DFT results

Compound  Symmetry  System  Functional  Remark  Result  measured
Pt2Sn3  P63/mmc  -  r2SCAN  -  mean atomic volume 21.6 Å³/atom  volume = 21.08 Å³/atom (diffraction)
trigonal Ca₂Al₂Ge₂Te  No. 156  -  HSE06  -  computed VBM–CBM gap 0.33 eV  -
tetragonal Zn₄PS₂I  No. 82  (102) surface plane  r2SCAN  -  specific surface energy 0.47 J m-2  -
NiCoN  P4/mmm  elements: metals  r2SCAN  -  lowest E_f (antisite pair) 0.16 eV  -
K8Ba3PbIr4O16  Fmm2  -  r2SCAN  -  calculated density 5.68 g/cm³; decomposition energy ΔEd (compound minus competing phases) 16 meV/atom  -
rhombohedral La₂Mg₁₆Al  No. 160  -  r2SCAN  -  ΔEf -0.09 eV per atom  -
cubic KTaO₃  No. 221  -  r2SCAN  -  calculated density 7.01 g/cm³; decomposition energy ΔEd (compound minus competing phases) -87 meV/atom; cohesive energy 6.37 eV per atom  density = 7.022 g/cm³ (cubic perovskite, calculated from crystal structure)
tetragonal Rb₆Mg₂O₅  No. 136  (001) surface plane  HSE06, as a correction to r2SCAN  -  ionisation energy calculated with HSE06 2.44 eV; electron affinity χ calculated with HSE06 -0.39 eV  -
tetragonal ordered In₀.₇₅Ga₀.₂₅N  No. 121  (102) surface plane  r2SCAN+rVV10  -  specific surface energy 1.81 J m-2  -
tetragonal Ta₃Ni₇Te₂  No. 115  -  r2SCAN  -  ΔEf -0.27 eV per atom  -
monoclinic LuMnSi₂  No. 12  -  r2SCAN  -  calculated density 7.14 g/cm³; decomposition energy ΔEd (compound minus competing phases) 88 meV/atom; cohesive energy 4.75 eV per atom; electronic DOS g(EF) 0.44 per eV per atom  -
Pd4Sb  I4/m  (121) surface  the study of adsorption in HSE06 (starting from r2SCAN's structures)  -  adsorption energy E_ads of H at the HSE06 level -0.63 eV; adsorption energy E_ads of S at the HSE06 level -1.05 eV; HSE06 adsorption energy difference ΔE_H* − ΔE_S* 0.42 eV  -
Mg3AsN  R-3c  N vacancy  a hydrogen-like model (on r2SCAN's band mass)  a hydrogen-like estimate  donor energy level below the bottom of the conduction band 0.01 eV  -
Si2Te3Se  I-4  -  HSE06  -  computed VBM–CBM gap 2.44 eV  -
PbTiGeO6  P21/c  -  r2SCAN+rVV10  -  net spin moment 0.00 Bohr magnetons per atom  -
monoclinic Rb₃GdHf₂O₄N₂  No. 12  -  HSE06  -  computed VBM–CBM gap 3.13 eV  -
hexagonal Zr₃PbB₅  No. 187  -  r2SCAN  -  ΔEf -0.89 eV per atom  -
rhombohedral Ti₂CN  No. 166  -  r2SCAN  -  average surface energy of the equilibrium crystal shape 1.57 J m-2; Wulff area fraction of the main facet family 100 %; particle flatness (Wulff model) 1; elongation of the Wulff shape 1; sphericity Ψ of the equilibrium particle shape 0.81; formation energy ΔEf for a 5 nm crystallite -1.356 eV per atom  -
Sr2Pt2Al  P3121  -  r2SCAN  -  shear modulus μ 30 GPa; E 78 GPa  -
triclinic Lu₆Pt₁₄Cu₇Be  No. 2  -  r2SCAN  -  shear modulus μ 66 GPa; E 176 GPa  -
rhombohedral CaTa₂F₁₂  No. 148  -  r2SCAN+rVV10  -  compression modulus 19 GPa  -
MnFeCr10N12  P4mm  neutral N vacancy, N-rich  r2SCAN  -  defect formation energy 0.45 eV  -
monoclinic Ni₄Pt₅  No. 12  (112̄) surface plane  r2SCAN  -  work function Φ 5.00 eV  -
cubic K₈Na₃GaAl₄F₂₄  No. 221  -  HSE06  -  computed VBM–CBM gap 5.42 eV  -
tetragonal Ba₇Ru₈Ga₂₄  No. 123  -  r2SCAN  -  net spin moment 0.00 Bohr magnetons per atom  -
CsAc3Sb2Te2  R-3m  -  r2SCAN+rVV10  -  calculated density 6.47 g/cm³; decomposition energy ΔEd (compound minus competing phases) 4 meV/atom; cohesive energy 4.50 eV per atom  -
Y2Ni2O7  P-1  -  HSE06  -  computed VBM–CBM gap 0.84 eV  -
Cu4NiPt4IrTe11I4  C2/m  -  r2SCAN+rVV10  -  ΔEf -0.26 eV per atom  -
rhombohedral KScS₂  No. 166  -  r2SCAN  -  net spin moment 0.00 Bohr magnetons per atom  -
tetragonal Pd₁₂AuSb₃  No. 123  -  r2SCAN  -  shear modulus μ 53 GPa; E 143 GPa  -
rhombohedral Cr₃Ge₂O₇Cl₃  No. 160  -  r2SCAN+U+rVV10  -  compression modulus 47 GPa  -
cubic FeSi  No. 221  (110) surface plane, slab: large  RPBE  -  adsorption energy of COOH calculated with the RPBE functional -0.48 eV; adsorption energy of HCOO calculated with the RPBE functional -1.01 eV; ΔE_COOH* − ΔE_HCOO* calculated with RPBE 0.53 eV  -